DFT results

MS0 run on L12 CrPd3 finished: computed band gap = 0.00 eV
rSCAN run on AlCo in P2_13, no. 198 (remark: doubtful: the gap is so narrow that the bands may be crossed or inverted) finished: computed smallest direct gap = 0.052 eV
HSE06 hybrid DFT run on CdO in Fm-3m, no. 225, -1.2% biaxial strain in the (001) plane finished: volume = 12.9 Å³/atom [measured: unstrained CdO (Fm-3m): volume = 12.94 Å³/atom (diffraction)]
r2SCAN meta-GGA run on BaAu2P4 in Fddd, +1% biaxial strain in the (010) plane finished: lowest optical phonon at the zone centre (negative if imaginary) = 18.06 cm⁻¹
PET-MAD-S 1.6 (machine-learned potential) run on ordered Ga0.75Al0.25P in R3m, no. 160, -0.8% uniaxial strain along [0001] finished: volume = 20.2 Å³/atom
r2SCAN meta-GGA run on Pb4Se2STe in Cmmm finished: formation energy = -0.63 eV/atom
PET-OMat-S (machine-learned potential) run on CuLaNiZn in R3m, no. 160 finished: volume = 18.9 Å³/atom
r2SCAN meta-GGA run on InMo2O8Tl in P-3m1, no. 164 finished: mean electronic relative permittivity = 3.242, long-wavelength refractive index (mean over directions) = 1.800, birefringence (extraordinary less ordinary index) = -0.073
r2SCAN meta-GGA run on AlB4N5 in I-4m2, no. 119 finished: formation energy = -1.18 eV/atom
WC run on MnRu2Sn in Fm-3m, no. 225 (remark: not the ground state) finished: magnetic moment = 0.77 μB/atom
WC run on Ge3Nb2Si5W2 in P4mm, no. 99 finished: density of states within about 0.4 eV of the Fermi level = 0.270 states/eV per atom
r2SCAN50 run on alpha-ClHfN finished: computed smallest direct gap = 6.070 eV [measured: ClHfN (R-3m): smallest direct gap = 4.0 eV (powder, optical spectroscopy)]
DFT (PBEsol) run on AlBaCuZn in R3m, no. 160 finished: bulk modulus = 50 GPa
r2SCAN+D4 run on CaAl2Te2Se2 in Pnc2, on the lattice of SrAl2Te2Se2 finished: mean electronic relative permittivity = 5.746, long-wavelength refractive index (mean over directions) = 2.397
SG4 run on AgInSeTe in R3m finished: density of states within about 0.2 eV of the Fermi level = 0.055 states/eV per atom
vdW-DF-cx run on AgGaO2 in I-42d, no. 122, -1.2% uniaxial strain along [110] finished: density of states within about 0.2 eV of the Fermi level = 0.217 states/eV per atom